Simulation summary

compound  space group  system  theory  remark  result  experiment
trigonal BaCa2P2  P-3m1, no. 164  -  DFT-LDA  -  cell volume per atom 29.0 Å3/atom  -
orthorhombic ZrRhPdCu  Pmmm, no. 47  -  hybrid DFT (HSE06)  without LO-TO splitting  highest phonon wavenumber at q = 0 (without LO–TO splitting) 217 cm-1  -
tetragonal Cu2GeS4  I-42m, no. 121  -  PET-OMat-S (machine-learned potential)  -  cell volume per atom 20.0 Å3/atom  -
rhombohedral Ba3Sc4O9  R-3m, no. 166  -  SevenNet-0 (machine-learned potential)  -  bulk modulus B_0 119 GPa  -
LuScZnIn  I4/mmm  +3% biaxial strain in the (110) plane, other dimensions held  DFT (PBEsol)  -  mean density of states in a window of roughly ±0.2 eV centred on E_F 0.752 states/eV per atom; ΔE vs. the undeformed cell 17.60 meV per atom; mean in-plane stress σ_∥ (positive = tensile) 4.213 GPa  -
In3AlP4  I-42m  -1.6% biaxial strain in the (100) plane  hybrid DFT (HSE06)  -  computed E_g 2.03 eV  In3AlP4 (alloy, P63mc): band gap 2.05 eV (nanostructure, 300 K, cathodoluminescence)
tetragonal NbTaC2  P4mm, no. 99  -  DFT (r2SCAN)  -  formation energy per atom -0.72 eV/atom  -
cubic BaMg3O4  Pm-3m, no. 221  -  DFT (r2SCAN)  doubtful  hole effective mass (harmonic mean over directions) 0.630 m_e  -
monoclinic Lu2ZrO5  C2/c, no. 15  -  hybrid DFT (HSE06)  -  cell volume per atom 13.7 Å3/atom  -
hexagonal Sc3ZnAl3Ge2  P-62m, no. 189  -  PET-OMAD-S (machine-learned potential)  -  lowest zone-center optical phonon frequency (negative if imaginary) 99.11 cm-1  -
rhombohedral CuF3  R-3c, no. 167  under biaxial strain of -2.4% in the (10-10) plane  PET-OMAD-S+D3(BJ) (machine-learned potential)  -  lowest zone-center optical phonon frequency (negative if imaginary) 125.9 cm-1  -
monoclinic Ba2ScTaO6  C2/m, no. 12  -  DFT (r2SCAN)  -  computed minimum direct band gap 3.611 eV  Ba2ScTaO6 (Fm-3m): band gap 4.66 eV (powder, diffuse reflectance)